Calculated properties

La2MnFeO6 (space group R-3), -1% uniaxial strain along [0001] by DFT (PBEsol) (remark: not the ground state) → magnetic moment per atom 0.10 μB per atom
TiVO3 (space group R-3) by DFT (PBE) (remark: not the ground state) → a-axis lattice constant 5.038 Å, cell length c 14.06 Å, density ρ 4.732 g/cm3, mean distance to the closest neighbouring atom 1.988 Å, smallest first-neighbour distance of titanium 1.977 Å, d_max from Ti to its first coordination shell 2.086 Å
Pb2HfNbO6 (space group Fm-3m) by MACE-MPA-0 (machine-learned potential) → lowest optical phonon frequency at Γ (imaginary shown as negative) -117.5 1/cm
CuAlTe2 (space group P3m1), +0.5% biaxial strain in the (0001) plane by DFT (LDA) → cell volume per atom 26.3 Å^3/atom
ordered As0.5Sb1.5Ga0.5Al0.5 (space group Imm2) by PW91 → density of states N(E) averaged over approximately EF ± 0.2 eV 0.286 states/eV per atom
Ca2SnO4 (space group Pbam) by CHGNet 0.3.0+D3(BJ) (machine-learned potential) → cell volume per atom 13.2 Å^3/atom [experiment: volume 13.02 Å³/atom (diffraction)]
CdPbSe2 (space group P4/mmm) by r²SCAN+rVV10 → density of states N(E) averaged over approximately EF ± 0.2 eV 0.125 states/eV per atom
EuTe (space group Fm-3m), +2% uniaxial strain along [111], other dimensions held by PET-OMat-S (machine-learned potential) → E(ε) − E(0) 2.306 meV/atom, uniaxial stress σ (positive in tension) 1.052 GPa